Sn<sub>2</sub>PbSe<sub>3</sub> (No. 164)
functional: PBE
calculated density: 6.604 g cm⁻³
⟨d<sub>NN</sub>⟩: 3.045 angstrom
a-axis length: 4.322 angstrom
cell length c: 10.59 angstrom
average distance from the Pb site to its 6 nearest neighbors: 3.100 angstrom

Cd3ZnO4 (Imm2)
functional: PBE
mean atomic volume: 15.0 Å³/atom

AlIn<sub>3</sub>As<sub>4</sub> (No. 215)
functional: r2SCAN
frequency of the lowest Γ-point optical mode (negative values denote imaginary frequencies): 54.26 cm^-1

AuCuI<sub>2</sub> (No. 156)
functional: PET-OMat-S (machine-learned potential)
E<sub>form</sub>: -0.13 eV per atom

B<sub>3</sub>AlN<sub>2</sub>P<sub>2</sub> (No. 156)
functional: PBE
E<sub>form</sub>: -0.42 eV per atom

ScSnSe2I (I-4m2)
functional: LDA
Debye temperature from elastic constants: 173.3 K

Ta<sub>5</sub>Nb<sub>2</sub>Ru<sub>7</sub> (No. 123)
functional: MACE-MPA-0 (machine-learned potential)
frequency of the lowest Γ-point optical mode (negative values denote imaginary frequencies): 20.15 cm^-1

Zr<sub>3</sub>CN (No. 148), +0.8% uniaxial strain along [0001]
functional: PBEsol
calculated band gap: 0.00 eV

NiTiCl<sub>6</sub> (No. 146), +1.5% biaxial strain in the (0001) plane
functional: rev-vdW-DF2
mean atomic volume: 22.6 Å³/atom

SiGe<sub>2</sub>N<sub>4</sub> (No. 11), at 12 GPa
functional: PBEsol
a-axis length: 7.720 angstrom
unit-cell parameter b: 2.975 angstrom
cell length c: 7.755 angstrom
calculated density: 4.903 g cm⁻³
⟨d<sub>NN</sub>⟩: 1.750 angstrom
shortest center-to-vertex distance in the N coordination polyhedron: 1.705 angstrom

Al<sub>5</sub>NP<sub>3</sub>As (No. 44)
functional: PBEsol
remark: doubtful
directionally averaged hole effective mass (harmonic mean): 0.339 m₀

Cu2InAlO4 (C2/m)
functional: PBEsol
shortest center-to-vertex distance in the In coordination polyhedron: 2.146 angstrom
longest In–X distance (X = first-shell neighbor): 2.181 angstrom

Ba4GaTaO8 (C2/m), +3.6% uniaxial strain along [100]
functional: PBE
strain energy E<sub>s</sub>: 6.629 meV/atom
axial stress under uniaxial loading (tensile positive): 3.538 GPa

LiCdPtSn (F-43m)
functional: MACE-MPA-0 (machine-learned potential)
frequency of the lowest Γ-point optical mode (negative values denote imaginary frequencies): 94.76 cm^-1

HgBrI (No. 115)
functional: PBE+D3(BJ)
calculated density: 6.178 g cm⁻³
⟨d<sub>NN</sub>⟩: 2.749 angstrom
a-axis length: 4.325 angstrom
cell length c: 11.71 angstrom
average distance from the Br site to its 2 nearest neighbors: 2.673 angstrom

rutile ZnF<sub>2</sub>
functional: r2SCAN
calculated direct band gap: 4.199 eV
observed: band gap 7.0 eV

Si<sub>5</sub>C<sub>7</sub> (No. 8), -0.5% biaxial strain in the (010) plane
functional: SevenNet-l3i5 (machine-learned potential)
mean atomic volume: 10.8 Å³/atom

Mn3RuGe4 (R3), at 4 GPa
functional: PBEsol
magnetization M: 0.83 μ_B/atom

PdAuSn<sub>8</sub> (No. 21), +1.6% uniaxial strain along [010]
functional: PBEsol
average DOS within approximately ±0.2 eV of the Fermi level: 0.400 states/eV per atom
strain energy E<sub>s</sub>: 1.192 meV/atom
axial stress under uniaxial loading (tensile positive): 0.843 GPa

GeTiO<sub>3</sub> (No. 148)
functional: MACE-MPA-0 (machine-learned potential)
mean atomic volume: 14.7 Å³/atom

V7Ru6P8 (P6/m)
functional: PBE
E<sub>form</sub>: -0.29 eV per atom

D022 VPd<sub>3</sub> (No. 139), -2.4% biaxial strain in the (001) plane
functional: PBEsol
a-axis length: 3.722 angstrom
cell length c: 7.932 angstrom
calculated density: 11.19 g cm⁻³
⟨d<sub>NN</sub>⟩: 2.632 angstrom
shortest center-to-vertex distance in the V coordination polyhedron: 2.632 angstrom
longest V–X distance (X = first-shell neighbor): 2.720 angstrom
observed: unstrained VPd3 (D022, I4/mmm): a = 3.847, c = 7.753 Å

NbV<sub>2</sub>MoO<sub>6</sub> (No. 146)
functional: PBEsol
remark: doubtful
average DOS within approximately ±0.2 eV of the Fermi level: 0.579 states/eV per atom
DOS spin polarization near E<sub>F</sub>: -19.55 %
maximum local spin moment: 1.202 μ_B

Mg2PI (R3m)
functional: PBE+D3(BJ)
E<sub>form</sub>: -0.68 eV per atom

GaAlB<sub>2</sub>N<sub>4</sub> (No. 38), +2% uniaxial strain along [100]
functional: LDA
remark: doubtful
CBM effective mass: 0.66 m₀

PtNiGe<sub>2</sub> (No. 31)
functional: PW91
calculated band gap: 0.00 eV

rock-salt TiN (Fm-3m), +1.5% uniaxial strain along [110]
functional: MEAM (force field)
mean atomic volume: 9.6 Å³/atom
observed: unstrained TiN (Fm-3m): volume 9.51 Å³/atom (diffraction)

CoAu<sub>2</sub>AgSn<sub>4</sub> (No. 10), +0.5% uniaxial strain along [010]
functional: MACE-MPA-0 (machine-learned potential)
mean atomic volume: 22.0 Å³/atom

Mo<sub>2</sub>Nb<sub>4</sub>C<sub>3</sub>N<sub>3</sub> (No. 156)
functional: PBE
calculated band gap: 0.00 eV

SnPb<sub>3</sub>S<sub>4</sub> (No. 65)
functional: PBE
mean atomic volume: 26.6 Å³/atom

Cd<sub>2</sub>Zn<sub>8</sub>S<sub>8</sub>TeSe (No. 6), +1.5% uniaxial strain along [100]
functional: PBEsol
mean atomic volume: 21.6 Å³/atom

Hf<sub>4</sub>Tl<sub>3</sub> (No. 191)
functional: PET-OMat-S (machine-learned potential)
mean atomic volume: 22.8 Å³/atom